r2SCAN+rVV10 predicts that Y6Th2N7 in Fm-3m has a volume of 17 Å³/atom. DFT-r2SCAN gives Re2AlSi3 in Amm2 a volume of 13 Å³/atom. DFT-r2SCAN predicts that tetragonal Ca₂PBr in I4₁/amd has a volume of 27 Å³/atom. r2SCAN+rVV10 predicts that La3YSb2 in P-4m2 has a volume of 32 Å³/atom. DFT-r2SCAN gives Cd4BeTe5 in Imm2 a volume of 32 Å³/atom. r2SCAN+rVV10 gives rhombohedral Ti₆CCl₁₂ in R-3 a volume of 20 Å³/atom. DFT-r2SCAN gives rhombohedral Bi₅Cu₃I₁₂ in R3 (spin polarization neglected) a volume of 39 Å³/atom. DFT-r2SCAN predicts that orthorhombic ZrGaSi₂ in Cmcm (spin polarization neglected) has a volume of 18 Å³/atom. DFT-r2SCAN gives half-Heusler NbRhSn a volume of 20 Å³/atom. Experiment gives it a volume of 19.21 Å³/atom (diffraction). DFT-PBE predicts that cubic lanthanum hexaboride in Pm-3m has a volume of 10 Å³/atom. Experimentally, it has a volume of 10.26 Å³/atom (diffraction). DFT-r2SCAN predicts that rhombohedral Cs₃C₈ in R-3m has a volume of 31 Å³/atom. r2SCAN+rVV10 predicts that monoclinic Zn₃(AsO₄)₂·8H₂O in C2/m has a volume of 8 Å³/atom. DFT-r2SCAN gives tetragonal Sr₂DyCu₃O₆ in P4/mmm a volume of 14 Å³/atom. DFT-r2SCAN predicts that Rh6SiAsP in I4mm has a volume of 15 Å³/atom. DFT-PBEsol predicts that Ni31Ge6Si6 in P321 has a volume of 11 Å³/atom. DFT-r2SCAN gives ErNi2Sn2 in P4/nmm a volume of 19 Å³/atom.